Computed values

| compound | symmetry | case | functional | mean atomic volume [A^3/atom] | observed |
|---|---|---|---|---|---|
| tetragonal NbTaC2 | P4/mmm, #123 | - | DFT (PBEsol) | 11.0 | - |
| SrCaZr2O6 | I-42m | - | rigid-ion Morse (force field) | 13.7 | - |
| orthorhombic NbZr2N3 | Immm, #71 | under biaxial strain of +1.2% in the (001) plane | PET-MAD-S 1.6 (machine-learned potential) | 11.9 | - |
| LaPt4In | F-43m | +1% biaxial strain in the (001) plane | DFT (PBEsol) | 18.7 | - |
| C3Si | P-4m2 | +2% biaxial strain in the (001) plane | DFT (PBEsol) | 8.2 | - |
| orthorhombic tantalum(V) oxide | Pmm2, #25 | under biaxial strain of -3% in the (001) plane | DFT (PBE) | 12.3 | unstrained Ta2O5 (Pmmm): volume 12.73 Å³/atom (diffraction) |
| CaPbTi2S6 | P4/mmm | - | DFT (PBEsol) | 20.6 | - |
| tetragonal CdSn5O6 | P4mm, #99 | - | r2SCAN+D3(BJ) | 17.1 | - |